Computed values

Experimentally, Mg0.5Zn0.5O (alloy) has a band gap of 4.5 eV (film, metastable solid solution). According to PW91, MgZnO2 in R-3m has a calculated widest DOS gap near the Fermi level EF of 2.508 eV and a calculated energy of the lowest unoccupied state relative to the highest occupied state of 2.508 eV. According to PBEsol, the Co_Cu defect in sulvanite-type Cu₃NbS₄ (site fraction 1/12) has an a of 5.413 Å, a mean dopant–neighbour distance over the 4 closest atoms of 2.249 Å and an atomic volume change ΔΩ/Ω0 of -0.645 %. According to PBE+D3(BJ), Cd₂Zn₂TeSe₃ in R3m, rhombohedral (remark: doubtful: it includes the strain energy of another functional's geometry) has a ΔHf of -0.45 eV per atom. According to PBE, the ordered Sn₀.₅Ge₀.₅ (100) surface in Pmm2, orthorhombic (H-terminated 6.6 Å slab) has a calculated minimum direct band gap of 0.820 eV. According to PET-OMat-S (machine-learned potential), HfWFe4 in P63mc has a C44 of 60.72 GPa. Experiment gives PdCoO2 (R-3m) a = 2.83, c = 17.73 Å (3R delafossite, 300 K). At the PBEsol level, delafossite PdCoO₂ shows an a of 2.813 Å, a lattice parameter c of 17.63 Å, a mass per unit volume of 8.136 g/cm³, an average distance from each atom to its closest neighbor of 1.909 Å and a mean nearest-neighbour (NN) distance of palladium for a coordination number of 2 of 1.983 Å. According to SevenNet-l3i5 (machine-learned potential), Fe substituting for Al in Sc3AlN in Pm-3m (1 in 7) has a substitution energy E_sub of 2.00 eV. At the PBE+D3(BJ) level, ordered Mg₀.₅Cd₀.₅I₂ in C2/m, monoclinic (remark: without LO-TO splitting) shows a highest optical phonon frequency at Γ of 231 cm⁻¹.